| crystal | symmetry | method | result |
|---|---|---|---|
| hexagonal Mn$_2$SbTe | P$\bar{6}$m2 | r2SCAN meta-GGA | density 6.37 g/cm³; cohesive energy 3.13 eV/atom; states at Fermi level 0.32 per eV per atom |
| monoclinic Ti$_9$N | C2/m | r2SCAN meta-GGA | volume 15.7 Å³ per atom |
| trigonal LiThCu$_2$P$_2$ | P$\bar{3}$m1 | r2SCAN meta-GGA | net moment 0.00 μB per atom |
| rhombohedral K$_2$Ga$_3$Te$_4$ | R$\bar{3}$m | r2SCAN+rVV10 | net moment 0.00 μB per atom |
| tetragonal Na$_2$SrRu$_{12}$O$_{24}$ | I4/m | r2SCAN meta-GGA | net moment 0.08 μB per atom |
| CsInSn2Te6 | P-31m | r2SCAN+rVV10 | volume 42.0 Å³ per atom |
| MnZn3 | P63/mmc | r2SCAN meta-GGA | energy of formation -0.10 eV per atom |
| orthorhombic Hf$_2$Zr$_3$PbSb$_3$ | Cmcm | r2SCAN+rVV10 | energy of formation -0.62 eV per atom |
| tetragonal ZrMnFePt$_5$ | I4mm | r2SCAN meta-GGA | volume 15.3 Å³ per atom |
| orthorhombic Ta$_3$ReB$_4$ | Pmm2 | GGA-PBE | net moment 0.00 μB per atom |
| rhombohedral Ca$_2$Mn$_2$Ni$_{15}$ | R$\bar{3}$m | r2SCAN meta-GGA | volume 12.7 Å³ per atom |
| cubic Co$_2$BeSi | Fm$\bar{3}$m | r2SCAN meta-GGA | largest atomic moment 0.39 μB; magnetisation 0.00 T; size of the spin polarisation at Fermi level 0.0 %; lead of parallel spins over the best other order -9.9 meV per magnetic atom |
| tetragonal PdSbO$_4$ | I4$_1$md | r2SCAN meta-GGA | volume 11.6 Å³ per atom |
| orthorhombic SiBPO$_6$ | P2$_1$2$_1$2$_1$ | r2SCAN meta-GGA | energy of formation -2.62 eV per atom |
| defect chalcopyrite mercury gallium selenide | - | a Pourbaix diagram (r2SCAN+rVV10, with tabulated energies of ions and oxides) | largest share of its atoms other than O and H that dissolve or leave as gas at pH 1 from −0.7 to 0.7 V 86 %; volume of the solids with oxygen that it turns into where it is least stable at pH 1 from −0.7 to 0.7 V, over its own 0.0; largest driving force to decompose in water at pH 1 from −0.7 to 0.7 V 0.67 eV per atom |
| monoclinic NaMnVBr$_6$ | C2 | r2SCAN+U+rVV10 | calculated least direct gap 1.05 eV |